Calculated properties

When TiHfPtO$_6$ (space group P312, trigonal) is calculated with r2SCAN+U, the volume is 11.2 Å³/atom. We ran r2SCAN+rVV10 on SrCN$_2$ (space group Pnnm, orthorhombic) and found that its volume is 16.6 Å³/atom. Measurements on SrCN2 (R-3m) find a volume of 17.12 Å³/atom (293 K, diffraction). We ran r²SCAN on Al$_3$Cs$_3$OSe$_4$S (space group P$\bar{1}$, triclinic) and found that its volume is 32.7 Å³/atom. We ran r²SCAN on trigonal TiScCuBSe2 (space group P3m1) and found that its volume is 17.2 Å³/atom. When SnZnO$_2$ (space group Pmn2$_1$, orthorhombic) is calculated with r2SCAN+rVV10, the volume is 15.8 Å³/atom. When VMg$_3$S$_4$ (space group Pm$\bar{3}$m, cubic) is calculated with r²SCAN, the volume is 17.3 Å³/atom. We ran vdW-DF3-opt2 on Ba2Al (space group C2/m) and found that its volume is 45.1 Å³/atom. We ran HSE on SnMgScLi$_2$Sb (space group R3m, rhombohedral) and found that its volume is 24.8 Å³/atom. When HfLu$_2$O$_5$ (space group Cmc2$_1$, orthorhombic) is calculated with PBE0, the volume is 14.9 Å³/atom. When Al$_2$CdS$_4$ (space group Pc, monoclinic) is calculated with r²SCAN, the volume is 22.8 Å³/atom. As measured, Al2CdS4 (I-4) has a volume of 22.82 Å³/atom (diffraction). We ran r²SCAN on TaTi$_3$Mg$_4$N$_8$ (space group R$\bar{3}$m, rhombohedral) and found that its volume is 9.9 Å³/atom. When ScHf$_3$B$_2$BiS (space group P3m1, trigonal) is calculated with r²SCAN, the volume is 17.8 Å³/atom. We ran r²SCAN on MnCa$_8$Ge (space group P4/nmm, tetragonal) and found that its volume is 36.9 Å³/atom. We ran r2SCAN+rVV10 on TiHgSe$_2$ (space group P$\bar{3}$m1, trigonal) and found that its volume is 24.4 Å³/atom. We ran r²SCAN on RuMgSe$_4$ (space group Pna2$_1$, orthorhombic) and found that its volume is 20.0 Å³/atom. We ran r²SCAN on CuAuAl2Te4 (space group I-42m) and found that its volume is 28.6 Å³/atom. When BeIn2S4 (space group Fd-3m) is calculated with r²SCAN, the volume is 19.9 Å³/atom. When ZnHgGeS$_4$ (space group I$\bar{4}$, tetragonal) is calculated with r2SCAN+rVV10, the volume is 22.0 Å³/atom. When Ti$_2$Tl$_2$O$_7$ (space group P4$_3$2$_1$2, tetragonal) is calculated with r²SCAN, the volume is 12.0 Å³/atom. We ran r²SCAN on Ti3GeN2 (space group P63/mmc) and found that its volume is 11.6 Å³/atom. When ZnGe7As2 (space group I-4m2) is calculated with r²SCAN, the volume is 22.8 Å³/atom. We ran r²SCAN on Pb$_2$GeTa$_4$O$_{13}$ (space group P2$_1$, monoclinic) and found that its volume is 14.7 Å³/atom. When LiNbO3-type InFeO$_3$ (space group R3c, rhombohedral) is calculated with r2SCAN+U, the volume is 11.3 Å³/atom. When InFeO3 (P63/mmc) is measured, the volume is 11.67 Å³/atom (296 K, diffraction). We ran GGA-PBEsol on Sc2CdC (space group P4/nmm) and found that its volume is 17.0 Å³/atom.